Simulation summary

When VW3Se8 (Pmm2) is calculated with r2SCAN+D3(BJ), the calculated band gap is 0.0 eV.
We ran PBEsol on RbBrI6 (R-3m) and found that its hole conductivity effective mass (directional harmonic mean) is 1.435 m_0.
We ran PBEsol+DMFT on LiRhSi2 (No. 129) and found that its maximum dynamically screened moment of a d shell in the paramagnetic state is 0.036 μ_B, its largest instantaneous d-electron local moment is 1.117 μ_B and its effective mass enhancement is 1.027.
When Ba4BiTe2I (No. 139) is calculated with PBEsol, the hole conductivity effective mass (directional harmonic mean) is 0.270 m_0, the G_Hill is 15.66 GPa, the E_Hill is 39.55 GPa, the C11 is 72.86 GPa and the C12 is 6.83 GPa.
When LaCu2Ga2 (P4/nmm) is calculated with PBEsol, the N(E) within ~0.2 eV of E_F is 0.666 states/eV per atom.
We ran PBEsol on FeCo5Li2 (No. 139) (ε_[100] = -0.8%, uniaxial) and found that its cell length c is 10.99 Å, its crystal density is 7.031 g/cm3, its average nearest-neighbor distance ⟨d_NN⟩ is 2.392 Å, its shortest bond length from Fe to its first coordination sphere is 2.383 Å, its longest Fe–X distance (X = first-shell neighbor) is 2.392 Å and its mean transverse strain ε_trans is 0.304 %.
When BaPbTa2O6 (No. 123) (+2% equibiaxial strain in (001)) is calculated with MS2, the N(E) within ~0.2 eV of E_F is 0.357 states/eV per atom.
We ran LAK on SrSnSe3 (No. 221) and found that its atomic volume is 30 A^3/atom.
When Mo4WAl (No. 12) (-1% equibiaxial strain in (001)) is calculated with LDA, the N(E) within ~0.2 eV of E_F is 0.562 states/eV per atom.
When CuCdGe2As4 (No. 82) is calculated with MACE-MPA-0 (machine-learned potential), the atomic volume is 24 A^3/atom.
When Pb5SiO8 (No. 2) is calculated with r2SCAN+rVV10, the E_onset (α = 10 μm⁻¹) is 2.864 eV, the 589 nm reflectivity is 21.09 %, the index of refraction n for 589 nm light is 2.698, the extinction coefficient k at 589 nm is 0.000, the index of refraction n for 193 nm light is 1.792 and the extinction coefficient k at 193 nm is 1.376.
When C12H4Br4O2 (No. 14) is calculated with r²SCAN, the calculated lowest direct band-gap energy E_dir is 1.188 eV.
When PNO (No. 9) is calculated with DD-r2SCANH, the calculated band gap is 8.5 eV.
We ran SevenNet-l3i5 (machine-learned potential) on LaCoZn3 (No. 221) and found that its G_Hill is 30.47 GPa, its E_Hill is 81.32 GPa, its C11 is 187.3 GPa, its C12 is 29.22 GPa, its C44 is 14.03 GPa and its ν_H is 0.335.
When Lu6WO12 (No. 148) is calculated with r²SCAN, the heat of formation is -3.6 eV atom⁻¹.
We ran rMS-RPBEl on Ir4CuZnGa2 (No. 123) and found that its atomic volume is 13 A^3/atom.
When Zr3Ni2Cu (No. 65) is calculated with PBEsol, the atomic volume is 16 A^3/atom.
When Ru2IrCo3Ni2 (No. 47) is calculated with r2SCAN+rVV10, the N(E) within ~0.2 eV of E_F is 0.878 states/eV per atom, the spin polarization P close to the Fermi level is 12.21 % and the largest single-site spin moment (m_max) is 1.934 μ_B.
We ran PBE0-1/3 on ZrTeSe4 (No. 12) (+1.5% equibiaxial strain in (100)) and found that its calculated band gap is 2.0 eV.
As measured, Ni3In (P63/mmc) at ambient pressure has a band gap of 0 eV (a metal, no gap). We ran HSE06 on hexagonal Ni3In (under 8 GPa) and found that its calculated band gap is 0.0 eV.
In experiments on unstrained LiTaO3 (R3c), the smallest direct gap is 4.9 eV (298 K). We ran HSE06 on LiTaO3 (R-3c) (+4.5% shear strain between [0001] and [1-100]) and found that its calculated lowest direct band-gap energy E_dir is 4.806 eV, its energy relative to the unstrained structure is 8.447 meV per atom and its σ_shear is 5.655 GPa.
When KRhCl6 (No. 148) is calculated with r²SCAN (remark: doubtful: a missing or small moment may come from starting with too little spin, or none), the N(E) within ~0.2 eV of E_F is 1.015 states/eV per atom.
When Mn4FeRu3Ni4Sn4 (P-43m) is calculated with HSE06, the heat of formation is -0.3 eV atom⁻¹.
We ran PBEsol on Ru2FeAl (Fm-3m) (spins up-up-down-down) (remark: doubtful) and found that its total energy with respect to the ferromagnetically initialised state is 83.11 meV per Fe atom.